| Formula | Space group | Case | experiment | Functional | Volume [Å³/atom] |
|---|---|---|---|---|---|
| C3H8ClNO4 | P21/c | - | volume = 9.71 Å³/atom (293 K, diffraction) | r2SCAN+D3(BJ)-ATM | 9.0 |
| Mn3NbTi2 | P4/mmm | uniaxial strain ε = -1.5% along [001] | - | DFT-PBEsol | 13.0 |